CaHfSi$_{2}$O$_{7}$ (space group #5) by DFT (PBEsol) (remark: without LO-TO splitting) => highest-frequency Γ mode without LO–TO splitting 1011 1/cm
Sn$_{2}$SiGeO$_{8}$ (space group #119) by r2SCAN meta-GGA (remark: without LO-TO splitting) => highest-frequency Γ mode without LO–TO splitting 970 1/cm
Si (space group Ia-3), +3% uniaxial strain along [001], other dimensions held by modified Tersoff (force field) (remark: without LO-TO splitting) => highest-frequency Γ mode without LO–TO splitting 508 1/cm; vs measured: unstrained Si (Fd-3m): highest zone-centre phonon = 520.9 cm⁻¹ (Raman)
ZrVSe$_{3}$Te (space group #156) by r2SCAN+rVV10 (remark: without LO-TO splitting) => highest-frequency Γ mode without LO–TO splitting 274 1/cm